Computed values

We ran r2SCAN+rVV10 on an ultrathin sheet of monoclinic SnGeS4 in P2/m (number of layers: 1) and found that its electron affinity χ is 5.57 eV.
When the (010) surface of SnGeN2 in Ima2 (3.8 Å film) is calculated with HSE06+D3(BJ), the electron affinity χ is 3.66 eV.
We ran r2SCAN on a (001) slab of galena (PbS) (18.0 Å thin film) and found that its electron affinity χ is 3.15 eV. As measured, PbS (Fm-3m) has an electron affinity of 4.6 eV (300 K).
We ran PBE on a (110) slab of ZnLiP (approximately 14 Å thick, with In on the outermost Li sites) and found that its electron affinity χ is 3.04 eV.
We ran r2SCAN on the (010) monoclinic In3NPAs surface in Cm (6.1 Å thin film) and found that its electron affinity χ is 4.29 eV.
When the (11-20) trigonal Zn2SSe surface in P3m1 (7.8 Å thin film) is calculated with PBEsol, the electron affinity χ is 3.59 eV.
When the (010) gamma-AlH3 surface (7.4 Å thin film) is calculated with HSE06@PBE, the electron affinity χ is 3.61 eV.
We ran PBE on the (110) cubic CdO surface in F-43m (5.4 Å thin film) and found that its electron affinity χ is 4.71 eV.
When the (010) surface of Nb2O5 in Pmmn (12.9 Å film) is calculated with HSE06@PBE, the electron affinity χ is 3.87 eV. Measurements on Nb2O5 (phase not stated) find an electron affinity of 4.25 eV (from conduction band minimum versus vacuum).
We ran PBE on the (010) monoclinic Ge5STe4 surface in Cm (8.3 Å thin film) and found that its electron affinity χ is 4.01 eV.
We ran HSE06@PBE on the (10-10) trigonal InAl5N6 surface in P31m (4.8 Å thin film) and found that its electron affinity χ is 3.62 eV.
When the (001) rock salt PbTe surface (19.7 Å thin film) is calculated with PBE+SOC, the electron affinity χ is 4.18 eV. When PbTe (Fm-3m) is measured, the electron affinity is 4.6 eV (photoemission).
When the (100) monoclinic InSc5N6 surface in C2/m (14.3 Å thin film) is calculated with HSE03, the electron affinity χ is 2.78 eV.
We ran PBE on the (010) surface of In3PSb2 in Imm2 (6.7 Å film) and found that its electron affinity χ is 4.45 eV.
We ran PBEsol on the (11-20) trigonal SnSi2Ge3 surface in P3m1 (8.1 Å slab, dangling bonds saturated with H) and found that its electron affinity χ is 3.41 eV.
We ran HSE06 on an ultrathin sheet of monoclinic BiSb3Se2Te4 in Cm (2-layer slab) (remark: doubtful) and found that its electron affinity χ is 4.44 eV.